[PBEsol] PbPS₃ (P2₁/c, #14): density ρ = 4.883 g/cm³, mean nearest-neighbour (NN) spacing = 2.219 Å, a-axis length = 6.616 Å, lattice parameter b = 7.429 Å, c = 11.22 Å, cell angle beta (conventional cell) = 124.4 deg; vs expt.: density 4.79 g/cm³ (monoclinic, single crystal, X-ray), a = 6.603, b = 7.456 Å (single crystal, single-crystal X-ray diffraction, on the paper's own axes)
[PBE] CdF₂ (cadmium fluoride) (Pnma, #62): density ρ = 6.403 g/cm³, mean nearest-neighbour (NN) spacing = 2.293 Å, a-axis length = 5.862 Å, lattice parameter b = 3.693 Å, c = 7.208 Å, mean bond length between the Cd site and its 7 nearest neighbours = 2.348 Å; vs expt.: CdF2 (Fm-3m): density 6.33 g/cm³ (298 K)
[r2SCAN] HfMoCSi (R3m, #160): density ρ = 9.179 g/cm³, mean nearest-neighbour (NN) spacing = 2.292 Å, a-axis length = 3.233 Å, c = 18.86 Å, mean bond length between the Hf site and its 3 nearest neighbours = 2.237 Å
[r2SCAN] CaGe₆N₈ (Imm2, #44): density ρ = 4.775 g/cm³, mean nearest-neighbour (NN) spacing = 1.866 Å, a-axis length = 8.307 Å, lattice parameter b = 9.670 Å, c = 5.090 Å, mean bond length between the Ca site and its 2 nearest neighbours = 2.381 Å
[PBE+D3(BJ)] PbHgI₄ (lead mercury iodide) (P3m1, #156): density ρ = 6.531 g/cm³, mean nearest-neighbour (NN) spacing = 3.140 Å, a-axis length = 4.404 Å, c = 13.86 Å, mean bond length between the Hg site and its 6 nearest neighbours = 3.061 Å
[PBEsol] AlGaZnO₄ (aluminum gallium zinc oxide) (Imma, #74): density ρ = 5.394 g/cm³, mean nearest-neighbour (NN) spacing = 1.937 Å, a-axis length = 5.774 Å, lattice parameter b = 5.849 Å, c = 8.243 Å, mean bond length between the Al site and its 6 nearest neighbours = 1.928 Å
[r2SCAN] Ag-Cu-Pd-Bi compound AgCuPdBi (F4̄3m, #216): density ρ = 11.22 g/cm³, mean nearest-neighbour (NN) spacing = 2.860 Å, a-axis length = 6.605 Å, mean bond length between the Bi site and its 8 nearest neighbours = 2.860 Å
[PBEsol] LaScAl₂O₆ (lanthanum scandium aluminum oxide) (P3̄m1, #164): density ρ = 4.707 g/cm³, mean nearest-neighbour (NN) spacing = 1.932 Å, a-axis length = 3.446 Å, c = 11.45 Å, mean bond length between the Sc site and its 6 nearest neighbours = 2.177 Å
[r2SCAN] Hf-Nb compound HfNb₂ (Fd3̄m, #227): density ρ = 10.22 g/cm³, mean nearest-neighbour (NN) spacing = 2.914 Å, a-axis length = 7.794 Å, mean bond length between the Nb site and its 6 nearest neighbours = 2.755 Å
[PBEsol] Ni₂PF (P3m1, #156): density ρ = 5.872 g/cm³, mean nearest-neighbour (NN) spacing = 1.981 Å, a-axis length = 2.822 Å, c = 6.862 Å, mean bond length between the F site and its 4 nearest neighbours = 2.141 Å
[PBE] Co-Ir-Al compound CoIrAl₂ (Fm3̄m, #225): density ρ = 9.900 g/cm³, mean nearest-neighbour (NN) spacing = 2.552 Å, a-axis length = 5.894 Å, mean bond length between the Co site and its 8 nearest neighbours = 2.552 Å
[PBEsol] BaSrZr₂O₆ (barium strontium zirconium oxide) (Pmm2, #25): density ρ = 5.789 g/cm³, mean nearest-neighbour (NN) spacing = 2.216 Å, a-axis length = 4.161 Å, lattice parameter b = 8.315 Å, c = 4.174 Å, mean bond length between the Zr site and its 6 nearest neighbours = 2.084 Å
[PBEsol] ZrWN₂ (zirconium tungsten nitride) (P6̄m2, #187): density ρ = 11.53 g/cm³, mean nearest-neighbour (NN) spacing = 2.192 Å, a-axis length = 2.926 Å, c = 5.887 Å, mean bond length between the W site and its 6 nearest neighbours = 2.140 Å
[PBEsol] Ru-Ni-Zn compound Ru₂Ni₃Zn (P4/mmm, #123): density ρ = 10.44 g/cm³, mean nearest-neighbour (NN) spacing = 2.535 Å, a-axis length = 2.576 Å, c = 21.27 Å, mean bond length between the Ru site and its 12 nearest neighbours = 2.564 Å
[PBEsol] L12 Pd₃Fe (Pm3̄m, #221), biaxial ε∥ = -1.2%, (001) plane: density ρ = 11.23 g/cm³, mean nearest-neighbour (NN) spacing = 2.672 Å, shortest center-to-vertex distance in the Pd coordination polyhedron = 2.672 Å, maximum distance from Pd to its first-shell neighbors = 2.710 Å, perpendicular strain ε⊥ along the (001) normal = 1.526 %
[PBE] Gd-Fe-Ga compound GdFeGa₂ (Cmmm, #65): density ρ = 7.671 g/cm³, mean nearest-neighbour (NN) spacing = 2.609 Å, a-axis length = 4.169 Å, lattice parameter b = 17.69 Å, c = 4.140 Å, mean bond length between the Fe site and its 6 nearest neighbours = 2.454 Å
[PBE] Mn-Au-Zn compound Mn₂AuZn (P4/mmm, #123): density ρ = 10.19 g/cm³, mean nearest-neighbour (NN) spacing = 2.689 Å, a-axis length = 3.230 Å, c = 5.812 Å, mean bond length between the Au site and its 14 nearest neighbours = 2.907 Å
[PBEsol] Mg4S2SeTe (Imma), Imma order with 46% unlike pairs: density ρ = 3.793 g/cm³, mean nearest-neighbour (NN) spacing = 2.672 Å, a-axis length = 7.695 Å, lattice parameter b = 7.698 Å, c = 10.87 Å
[r2SCAN] ZnSnN₂ (zinc tin nitride) (Pmc2₁, #26): density ρ = 6.530 g/cm³, mean nearest-neighbour (NN) spacing = 2.049 Å
[PBE] HfZrCrN₃ (hafnium zirconium chromium nitride) (P3m1, #156): density ρ = 9.287 g/cm³, mean nearest-neighbour (NN) spacing = 2.184 Å, a-axis length = 3.175 Å, c = 7.452 Å, mean bond length between the Cr site and its 6 nearest neighbours = 2.132 Å
[PBE] PtCo3Si4 (Pm): density ρ = 7.957 g/cm³, mean nearest-neighbour (NN) spacing = 2.297 Å, a-axis length = 5.265 Å, lattice parameter b = 3.206 Å, c = 5.987 Å, cell angle beta (conventional cell) = 90.52 deg
[PBEsol] CdZnSe₂ (cadmium zinc selenide) (P4̄m2, #115): density ρ = 5.540 g/cm³, mean nearest-neighbour (NN) spacing = 2.500 Å, a-axis length = 4.124 Å, c = 5.917 Å, shortest Cd nearest-neighbor distance = 2.621 Å
[PBEsol] In₂GaAlS₆ (indium gallium aluminum sulfide) (P6̄m2, #187): density ρ = 4.175 g/cm³, mean nearest-neighbour (NN) spacing = 2.429 Å, a-axis length = 3.948 Å, c = 15.29 Å, mean radius of the first coordination shell around the sulfur site = 2.465 Å
[PBE] YPdTlO₄ (yttrium palladium thallium oxide) (I4mm, #107): density ρ = 8.165 g/cm³, mean nearest-neighbour (NN) spacing = 2.167 Å, a-axis length = 3.981 Å, c = 11.90 Å, mean bond length between the Tl site and its 4 nearest neighbours = 2.319 Å
[PBEsol] GaAlAs₂ (gallium aluminum arsenide) (P3m1, #156): density ρ = 4.486 g/cm³, mean nearest-neighbour (NN) spacing = 2.454 Å, a-axis length = 4.000 Å, c = 19.76 Å, mean bond length between the As site and its 4 nearest neighbours = 2.456 Å
[PBEsol] PtRhCu2 (C2/m): density ρ = 13.56 g/cm³, mean nearest-neighbour (NN) spacing = 2.609 Å, a-axis length = 8.597 Å, lattice parameter b = 2.662 Å, c = 4.624 Å, cell angle beta (conventional cell) = 100.2 deg
[PBE] rutile-type zirconia (P4₂/mnm, #136): density ρ = 5.212 g/cm³, mean nearest-neighbour (NN) spacing = 2.117 Å, a-axis length = 4.903 Å, c = 3.266 Å, shortest Zr nearest-neighbor distance = 2.117 Å; vs expt.: ZrO2 (phase not stated): density 6.1 g/cm³ (ceramic, approximate value)
[PBEsol] Y2GaN3 (P3m1): density ρ = 5.120 g/cm³, mean nearest-neighbour (NN) spacing = 2.103 Å, a-axis length = 3.607 Å, c = 16.67 Å, mean bond length between the Y site and its 4 nearest neighbours = 2.219 Å
[LDA] Pd-Zn compound Pd₃Zn (R3̄m, #166): density ρ = 11.51 g/cm³, mean nearest-neighbour (NN) spacing = 2.602 Å, a-axis length = 2.747 Å, c = 25.48 Å, mean bond length between the Pd site and its 12 nearest neighbours = 2.715 Å
[rev-vdW-DF2] TaMoSe₃Te (P3m1, #156): density ρ = 7.893 g/cm³, mean nearest-neighbour (NN) spacing = 2.609 Å, a-axis length = 3.431 Å, c = 13.24 Å, mean bond length between the Ta site and its 6 nearest neighbours = 2.683 Å
[PBE] CoPd₃Si₄ (cobalt palladium silicide) (P4mm, #99): density ρ = 7.452 g/cm³, mean nearest-neighbour (NN) spacing = 2.419 Å, a-axis length = 3.303 Å, c = 10.02 Å, mean bond length between the Co site and its 6 nearest neighbours = 2.434 Å
[PBE] CrTaO4 (Cmmm): density ρ = 7.411 g/cm³, mean nearest-neighbour (NN) spacing = 1.996 Å, a-axis length = 6.519 Å, lattice parameter b = 6.640 Å, c = 3.074 Å, mean bond length between the Ta site and its 6 nearest neighbours = 2.003 Å